First-principles data

PBE run on tetragonal TiRhCoAl [#99], (110) facet, 8.5 Å thin film finished: E_vac − E_F = 4.47 eV
LDA run on trigonal CuSbPCl [#156], 2D sheet, thickness of 2 layers (remark: doubtful) finished: E_vac − E_F = 6.29 eV
PBEsol run on AuInSn2, slab cut parallel to the (110) plane, around 7 Å in thickness, indices relative to the ordered structure's axes finished: E_vac − E_F = 4.19 eV
PW91 run on hexagonal LiAg [#194], (10-10) facet, 5.1 Å thin film finished: E_vac − E_F = 3.23 eV
LDA run on Ta3Ge4Si2 [C2], (001) surface, 6.7 Å film finished: E_vac − E_F = 4.59 eV
PBE run on bcc Fe [Im-3m], (111) surface, 12.1 Å film finished: E_vac − E_F = 3.95 eV [measured: work function 4.81 eV ((111) face)]
PBEsol run on tetragonal BaNiS2 [#129], (100) facet, 8.7 Å thin film finished: E_vac − E_F = 4.00 eV
PBEsol run on Sb4S3SeTe2, neutral Te-on-Sb antisite defect (TeSb) (site 1 of 4) in a sheet, 20-site supercell (remark: doubtful) finished: E_vac − E_F = 4.49 eV
PBEsol run on tetragonal LuNi4P2 [#136], (001) facet, 5.3 Å thin film finished: E_vac − E_F = 4.30 eV
PBEsol run on ScAg2, slab cut parallel to the (100) plane, approximately 7 Å thick, with Mg on the outermost Ag sites finished: E_vac − E_F = 3.61 eV
PBEsol run on hexagonal ZrTiN2 [#187], (11-20) facet, 6.2 Å thin film finished: E_vac − E_F = 2.97 eV
r2SCAN run on orthorhombic NiGe [#62], (010) facet, 3.5 Å thin film finished: E_vac − E_F = 5.03 eV